Computed values

formula  space group  system  observed  theory  atomic volume [Å³/atom]
Sc₃RuAg₂  P4/mmm  -1% uniaxial strain along [001]  -  HSE06 hybrid DFT  18.8
NiCu2Zn  P4/mmm  -  volume 12.01 Å³/atom (diffraction)  DFT (PBEsol)  11.4
TeSe2  C2  at 4 GPa  -  PET-OMat-S+D3(BJ) (machine-learned potential)  23.9
infinite-layer SrCuO2  P4/mmm  +1.5% uniaxial strain along [100]  -  PET-OMAD-S (machine-learned potential)  13.0
KRhS2  R-3m  -  -  DFT-LDA  22.7
MoCuZn  P4mm  -  -  DFT (PBEsol)  13.4
B3As2Sb  I-4m2  at 10 GPa  -  WC  14.0
SrNiRuGe₂  I4̄m2  +3% biaxial strain in the (001) plane  -  rMS-RPBEl  19.0